DFT results

Compound	Space group	System	Functional	Remark	Total (electronic + ionic) dielectric constant	measured
SrIn2O4	P21	-	DFT (r2SCAN)	-	11.9	SrIn2O4 (Pnma): static permittivity 11.2 (polycrystal, infrared reflectivity)
ZnZrF₆	R3̄	+0.8% uniaxial strain along [0001]	DFT-PBEsol	-	7.2	-
Ba2ZnH6	P-3m1	+2.4% biaxial strain in the (0001) plane	DFT-PBEsol	-	16.8	-
CsTlO2	R-3m	-	DFT (LDA)	-	16.2	-
SnHfO₃	R3m	-	DFT (r2SCAN)	-	21.7	-
4H-ZnS	-	+1% uniaxial strain along [11-20]	DFT (r2SCAN)	-	8.5	unstrained ZnS (F-43m): static permittivity 8.9 (300 K, oscillator fit to infrared reflectivity)
Bi2Te3	R-3c	-	r2SCAN+D4	doubtful	98.4	Bi2Te3 (rhombohedral layered (tetradymite type), R-3m): static permittivity 360 (in the basal plane, earlier optical experiment quoted)
wurtzite GaP	P6₃mc	-	BLYP	doubtful	13.3	GaP (cubic, F-43m): static permittivity 11.11
fergusonite LuNbO₄	C2/c	+0.8% uniaxial strain along [100]	DFT-PBEsol	-	21.6	unstrained LuNbO4 (C2/c): static permittivity 17.4 (ceramic, microwave frequency (GHz))
ordered Rb₀.₅K₀.₅SbF₄	C2	-	DFT-PBEsol	-	8.6	-
ZnPbF₆	R3̄	-	DFT-PBEsol	-	7.6	-
Cs₂TiBr₅I	I4mm	+0.5% biaxial strain in the (110) plane	DFT-PBEsol	doubtful	8.9	-
BaSrCaF₆	Imm2	-	r2SCAN+D3(BJ)-ATM	-	7.7	-
ZnIn₂TiO₆	R3	-	LDA+U	-	19.1	-
LiO2Cl	Cmcm	-	DFT (r2SCAN)	-	4.9	-
KNaBa2Br6	R3	+0.75% biaxial strain in the (0001) plane	DFT (r2SCAN)	-	5.9	-